Simulation summary

With PBE, we obtain for LiBa4Sb3O12 [Im-3m] a mean atomic volume of 14.4 Å^3/atom.

With r2SCAN, we obtain for VFe3 [Immm] a mean atomic volume of 12.0 Å^3/atom.

With r2SCAN, we obtain for Rb2CuF6 [I4/mmm] a mean atomic volume of 16.7 Å^3/atom.

With r2SCAN, we obtain for perovskite potassium magnesium hydride a mean atomic volume of 12.7 Å^3/atom. Experimentally, it has a volume of 13.04 Å³/atom (diffraction).